crystal	space group	case	theory	remark	calculated band-gap energy [eV]	measured
CaTa<sub>2</sub>O<sub>6</sub>	P-31m	-	GW (G0W0@PBE)	-	5.95	CaTa2O6 (phase not stated): band gap 4.0 eV
hexagonal diamond Si	-	-	HSE06 hybrid DFT	-	0.99	band gap 1.2 eV (4-layer polytype, optical transmission)
CaMg<sub>2</sub>As<sub>2</sub>	P-3m1	+1.5% (0001) biaxial strain, out-of-plane dimension fixed	HSE06@PBE	-	1.86	-
CaO	-	+3% [001] uniaxial strain	HSE06@PBE	-	5.56	unstrained CaO (Fm-3m): band gap 6.9 eV (direct, optical)
TiO<sub>2</sub>	Pnma	-	HSE03	-	4.40	TiO2 (anatase, I41/amd): band gap 3.2 eV (bulk)
CrB-type CaSi	-	at 4 GPa	DFT-LDA	-	0.00	-
marcasite-type OsSb<sub>2</sub>	-	-	GW (G0W0@LDA)	doubtful: the step to a band edge, which was taken from another method's bands, may not hold here	0.80	band gap 0.2 eV
MoCoCu<sub>2</sub>	P4mm	-	r2SCAN meta-GGA	-	0.00	-